VNiSi in F$\bar{4}$3m / LDA / magnetic moment: 0.3 Bohr magnetons per atom
SnSiGe$_{2}$ in R3m / r2SCAN / mean density of states in a window of roughly ±0.4 eV centred on E$_{F}$: 0.054 states/eV per atom
L10 MnGa, (110) surface, 15.1-Å-thick slab / LDA / mean density of states in a window of roughly ±0.2 eV centred on E$_{F}$: 0.582 states/eV per atom / spin polarisation of the electronic states near the Fermi level: -25.67 % / largest local magnetic moment (spin contribution): 3.413 Bohr magnetons
GeSSe in P$\bar{3}$m1, neutral sulfur on the germanium site (next to 6 Se), supercell size: 54 atoms / vdW-DF-cx / mean density of states in a window of roughly ±0.4 eV centred on E$_{F}$: 0.162 states/eV per atom
BiSbSeTe$_{2}$ in R3m, nanosheet, layer count 2 / RPBE+D3 (remark: doubtful) / electron affinity (EA): 5.1 eV
Sn$_{2}$GeTe$_{5}$Se, nanosheet / PBE+D3(BJ) (remark: doubtful: it includes the strain energy of another functional's geometry) / ΔH$_{f}$: 0.1 eV per atom
β-mercuric sulfide, (110) surface, 4.2-Å-thick slab / LAK (remark: doubtful: it includes the strain energy of another functional's geometry) / surface energy per unit area: 0.2 J/m²
In3AlN4 in P3m1, (11-20) surface, 3.4 Å film / PBEsol / surface energy per unit area: 1.2 J/m²
LaYAl2O6 in R32 / SevenNet-0 (machine-learned potential) (remark: doubtful: the cell and its end members may not have kept one structure) / ΔE$_{mix}$ vs. R$\bar{3}$c LaAlO$_{3}$ and R$\bar{3}$c YAlO$_{3}$: 11.87 meV atom⁻¹
In in Im-3m, (110) surface, 10.7 Å film / LDA (remark: doubtful) / mean density of states in a window of roughly ±0.2 eV centred on E$_{F}$: 0.457 states/eV per atom
Cd2PbHg3S3Se3 in P31m / LDA / atomic volume: 27 Å³/atom
manganese diboride (MnB$_{2}$) in P6/mmm / r²SCAN+rVV10 (remark: not the ground state; doubtful) / atomic volume: 8 Å³/atom; vs lab value: volume 7.92 Å³/atom (diffraction)
lanthanum diiodide (LaI$_{2}$) in I4/mmm / LDA (VWN) / mean density of states in a window of roughly ±0.2 eV centred on E$_{F}$: 0.418 states/eV per atom / Fermi-surface average of v$_{F}$: 4.190 10⁵ m/s
TiTaC in P3m1, (11$\bar{2}$0) surface, 7.6-Å-thick slab / optB88-vdW / mean density of states in a window of roughly ±0.2 eV centred on E$_{F}$: 0.763 states/eV per atom
LaSc$_{3}$N$_{4}$ in Cmmm / optB88-vdW / calculated energy gap between occupied and unoccupied states: 0.000 eV
zinc metasilicate (ZnSiO$_{3}$) in C2/m, (001) surface, 5.5-Å-thick slab / WC (remark: doubtful: it includes the strain energy of another functional's geometry) / surface energy per unit area: 1.1 J/m²